Computed values

Q: What does r²SCAN+D3(BJ) give for ZrIBr [Cm, No. 8]?
A: The calculated band gap is 0.43 eV.

Q: What does HSE06 hybrid DFT give for a Mn atom occupying a Zn lattice site in ZnO [F-43m, No. 216] (1-in-27 replacement)?
A: The calculated gap between filled and empty levels is 1.689 eV, the net spin moment of the cell is 5 μB and the largest spin moment on one atom is 4.237 μB.

Task: estimate the DFT (PBEsol) result for the (110) surface of BaSr3Cu2 [C2/m] (12.5 Å film).
Answer: work function 2.59 eV

Task: estimate the r²SCAN+rVV10 result for a neutral Mo-on-Te antisite (site 4 of 6) in TiMo3S2Te6 [P3m1] (36-atom cell, from the pure elements).
Answer: formation energy 4.24 eV

Q: What does r²SCANh give for a Si atom occupying a N lattice site in InGaNAs [Pmc2<sub>1</sub>, No. 26] (1-in-8 replacement)?
A: The calculated widest gap near the Fermi level is 0.221 eV, the calculated gap between filled and empty levels is 0.221 eV, the net spin moment of the cell is 1 μB and the largest spin moment on one atom is 0.197 μB.

Task: estimate the DFT (PBEsol) result for Li<sub>2</sub>MoOF<sub>5</sub> [Cm, No. 8].
Answer: largest spin moment on one atom 0.510 μB

Task: estimate the DFT-LDA result for a slab model of the (11-20) surface of Ba<sub>4</sub>CaTe<sub>5</sub> (roughly 10 Å in thickness, corresponding to a {110} face of the cubic parent).
Answer: calculated band gap 1.87 eV

Task: estimate the r2SCAN meta-GGA result for V<sub>4</sub>MoMn<sub>5</sub> [P4/mmm, No. 123].
Answer: volume 11.9 Å³ per atom

Task: estimate the DFT-LDA result for a neutral Mg antisite on the Ni site in Mg<sub>3</sub>Ni<sub>2</sub>Ga [Fd-3m, No. 227] (24-atom supercell, referenced to the pure elements) (remark: doubtful: it includes the strain energy of another functional's geometry).
Answer: formation energy 1.06 eV

Q: What does DFT (PBEsol) give for Sc3PdAl3Si2 [P-62m]?
A: The density of states within about 0.2 eV of the Fermi level is 0.414 states/eV per atom, the shear modulus (Hill average) is 75.17 GPa, the Young's modulus (Hill average) is 185.1 GPa, the elastic constant C11 is 195.4 GPa, the elastic constant C12 is 69.90 GPa and the elastic constant C13 is 75.43 GPa.

Task: estimate the mBEEF result for a neutral W vacancy (site 1 of 3) in W3MoC2 [P2/m] (36-atom cell).
Answer: density of states within about 0.4 eV of the Fermi level 0.483 states/eV per atom

Task: estimate the WC result for ZrTiNbSb [I4/mmm, No. 139] (remark: doubtful: it includes the strain energy of another functional's geometry).
Answer: formation energy -0.38 eV per atom

In experiments on undoped CaSnO3 (R-3), the band gap is 4.4 eV (powder, optical absorption).
Q: What does rev-vdW-DF2 give for Ag substituting for Sn in CaSnO3 [R-3] (1 in 6)?
A: The calculated widest gap near the Fermi level is 1.559 eV and the calculated gap between filled and empty levels is 0.320 eV.

Q: What does r²SCAN+D3(BJ) give for Pd<sub>4</sub>AgSn(1 0 0) [C2/m, No. 12] (d<sub>slab</sub> = 8.4 Å)?
A: The surface energy is 1.92 J/m².

Q: What does LDA (VWN) give for La<sub>4</sub>InGa<sub>2</sub>(10-11) [R-3m, No. 166] (d<sub>slab</sub> = 13.4 Å)?
A: The density of states within about 0.2 eV of the Fermi level is 0.946 states/eV per atom.

Q: What does DFT (PBEsol) give for Yb<sub>3</sub>PbO [Pm-3m, No. 221] (remark: doubtful: the average over energy may be far from the value at the Fermi level itself, and can even change the other way)?
A: The density of states within about 0.4 eV of the Fermi level is 8.047 states/eV per atom.

Task: estimate the r2SCAN meta-GGA result for Mg<sub>4</sub>Ag<sub>3</sub>Al [P4/mmm, No. 123].
Answer: density of states within about 0.4 eV of the Fermi level 0.283 states/eV per atom

Q: What does HSE03 give for SrRhO<sub>6</sub>At [P312, No. 149]?
A: The calculated band gap is 1.65 eV.

Q: What does r2SCAN meta-GGA give for Zr<sub>2</sub>TaGe<sub>2</sub> [P4/mbm, No. 127]?
A: The elastic constant C33 is 232.3 GPa, the elastic constant C44 is 116.9 GPa, the Poisson's ratio (Hill average) is 0.235, the longitudinal speed of sound in a polycrystal is 5.614 km/s, the transverse speed of sound in a polycrystal is 3.303 km/s and the elastic Debye temperature is 413.0 K.

Task: estimate the SevenNet-l3i5 (machine-learned potential) result for CaMn<sub>2</sub>Bi<sub>2</sub> [P2<sub>1</sub>/m, No. 11] (remark: not the ground state).
Answer: volume 25.4 Å³ per atom

Q: What does LAK give for neutral H at an interstitial site in V<sub>6</sub>IrAl [Pm-3, No. 200] (32-atom supercell)?
A: The density of states within about 0.4 eV of the Fermi level is 0.805 states/eV per atom.

Q: What does MACE-MPA-0 (machine-learned potential) give for CaPtAs(11-20) [P-6m2, No. 187] (d<sub>slab</sub> = 6.3 Å)?
A: The surface energy is 0.98 J/m².

Task: estimate the DFT (PBEsol) result for Ag substituting for Sr in Sr2SnO4 [Cmce] (1 in 8).
Answer: net spin moment of the cell 1 μB and largest spin moment on one atom 0.306 μB

Task: estimate the EAM (force field) result for Ta5W3 [Im-3m].
Answer: energy of mixing from W and Ta in the Im-3m structure -0.891 meV/atom, Poisson's ratio (Hill average) 0.323, longitudinal speed of sound in a polycrystal 4.454 km/s, transverse speed of sound in a polycrystal 2.276 km/s and elastic Debye temperature 295.0 K

Task: estimate the DFT-LDA result for BaAgO<sub>2</sub> [P4/mmm, No. 123].
Answer: density of states within about 0.4 eV of the Fermi level 0.274 states/eV per atom

Task: estimate the r2SCAN meta-GGA result for the (110) surface of HfPt2Au [P4/mmm] (9.7 Å film).
Answer: surface energy 1.40 J/m²

Task: estimate the HSE06 hybrid DFT result for a neutral Ta antisite on the Mo site in Ta<sub>2</sub>Mo [I4/mmm, No. 139] (tantalum-rich, 27 atoms/cell) (remark: doubtful: it includes the strain energy of another functional's geometry).
Answer: formation energy 0.21 eV

Q: What does r2SCAN meta-GGA give for AgAlS<sub>2</sub>(1 0 0) [Pna2<sub>1</sub>, No. 33] (d<sub>slab</sub> = 9.9 Å)?
A: The ionization energy is 6.21 eV.

Q: What does HSE06 hybrid DFT give for the (110) surface of LaScGa2 [Fm-3m] (5.0 Å film) (remark: doubtful: it includes the strain energy of another functional's geometry)?
A: The surface energy is 0.91 J/m².

Q: What does r²SCAN+SOC give for a neutral In antisite on the Hf site in HfAuIn [I4/mmm, No. 139] (30-atom supercell, referenced to the pure elements) (remark: doubtful: it includes the strain energy of another functional's geometry)?
A: The formation energy is 1.06 eV.

Task: estimate the r2SCAN meta-GGA result for a neutral S vacancy (site 3 of 4) in MgCd5S6 [R3] (24-atom cell, from the pure elements).
Answer: formation energy 3.10 eV

Q: What does DFT (PBEsol) give for Hf2PtSi2 [P4/mbm]?
A: The volume is 16.1 Å³ per atom.